Computed values

LaYPdCu(110) (#216), 10.0 Å thick layer / DFT (LDA) / work function φ: 3.1 eV
BaCu2Si(10-10) (#194), 7.2 Å thick layer / r2SCAN+SOC / work function φ: 2.7 eV
TaNbW4(10-10) (#164), 11.7 Å thick layer / DFT-HSE06 / work function φ: 4.2 eV
ZrSnTe4, 2D slab / DFT-HSE06 (remark: doubtful: this k-mesh is coarse for a metal) / work function φ: 5.5 eV
CaTaGe (P4/nmm), (101) surface, 7.2 Å film / DFT (LDA) / work function φ: 2.8 eV
Y2Ni2Sn(100) (#127), 3.6 Å thick layer / WC / work function φ: 2.4 eV
La3CoGa3Ge2 (P-62m), (10-10) surface, 18.6 Å film / SOGGA / work function φ: 2.7 eV
MnCo3Al4(110) (#123), 8.0 Å thick layer / WC / work function φ: 4.7 eV
2H-TaS2, 2D slab, 2 monolayers / rev-vdW-DF2 / work function φ: 6.1 eV [observed: TaS2 (P63/mmc): work function 5.6 eV]
Nb5Mo4 (P-3m1), (10-10) surface, 7.8 Å film / r2SCAN+SOC / work function φ: 3.8 eV
AgZn2Ga(110) (#123), 9.6 Å thick layer / HISS (remark: doubtful) / work function φ: 4.3 eV
TaPd8(100) (#139), 12.4 Å thick layer / DFT-r2SCAN / work function φ: 4.7 eV
Mg2Zn2Al, (100) film, about 13 Å thick (on the ordered crystal's own axes), with In for the outermost Mg / DFT-HSE06 / work function φ: 4.2 eV
Ru4IrNiAl4 (P4mm), (110) surface, 8.3 Å film / DFT-r2SCAN / work function φ: 4.9 eV
MoCr (Fd-3m), (311) surface, 7.2 Å film / mBEEF / work function φ: 3.9 eV
ZrPd2Au (I4/mmm), (100) surface, 4.0 Å film / DFT-PBEsol / work function φ: 4.6 eV
Pd2Al(100) (#139), 13.2 Å thick layer / r2SCAN+rVV10 / work function φ: 4.4 eV
GeSi3C(11-20) (#166), 5.4 Å thick layer / DFT (LDA) / work function φ: 4.7 eV
AlCu, (010) film, about 8 Å thick (on the ordered crystal's own axes), with Sn for the outermost Al / DFT-HSE06 (remark: doubtful) / work function φ: 4.1 eV
Fe3CoNi, (11-20) film, about 7 Å thick / DFT-PBEsol (remark: not the ground state) / work function φ: 4.2 eV
Hf5Se4(110) (#87), 21.9 Å thick layer / DFT-PBEsol / work function φ: 3.5 eV
V11Fe(001) (#71), 6.2 Å thick layer / DFT-HSE06 / work function φ: 5.0 eV
Ru2NiGeSi2(110) (#123), 6.3 Å thick layer / DFT-r2SCAN / work function φ: 4.9 eV
Ag3In(100) (#59), 4.7 Å thick layer / DFT (LDA) / work function φ: 4.5 eV